Computed values

PET-OMat-S (machine-learned potential) run on NaMnAs in P4/nmm, at 4.5 GPa finished: volume per atom = 17 A^3/atom
HSE06+D3 run on C10H10O2S2 in C2/c, +1.5% biaxial strain parallel to (010) finished: volume per atom = 11 A^3/atom; vs experimental value: unstrained C10H10O2S2 (C2/c): volume = 10.54 Å³/atom (153 K, diffraction)